Computed values

DFT-LDA run on orthorhombic Co1 Cu4 Ni1 Sn2 [Amm2, orthorhombic] finished: atomic volume = 13 Å³/atom
DFT (PBE) run on rhombohedral Ag4 Bi2 Sr1 [R-3m, rhombohedral] finished: atomic volume = 25 Å³/atom
PET-OMAD-S (machine-learned potential) run on hexagonal GST124 [R-3m, rhombohedral] finished: atomic volume = 29 Å³/atom
r2SCAN meta-GGA run on rock-salt strontium sulfide finished: atomic volume = 28 Å³/atom; vs measured: volume 27.27 Å³/atom (diffraction)
non-SCC DFTB (tight binding) run on 51R-silicon carbide finished: atomic volume = 11 Å³/atom; vs measured: volume 10.34 Å³/atom (51-layer polytype, diffraction)
PET-OMat-S+D3(BJ) (machine-learned potential) run on monoclinic silica (SiO2) [C2, monoclinic] finished: atomic volume = 17 Å³/atom; vs measured: SiO2 (P3121): volume 12.62 Å³/atom (diffraction)
DFT (PBEsol) run on trigonal Al2 C2 Mo3 Ti1 [P3m1, trigonal], ε_[0001] = +1%, uniaxial finished: atomic volume = 13 Å³/atom
DFT (PBEsol) run on rock-salt SnTe [Fm-3m] finished: atomic volume = 31 Å³/atom; vs measured: volume 31.45 Å³/atom (diffraction)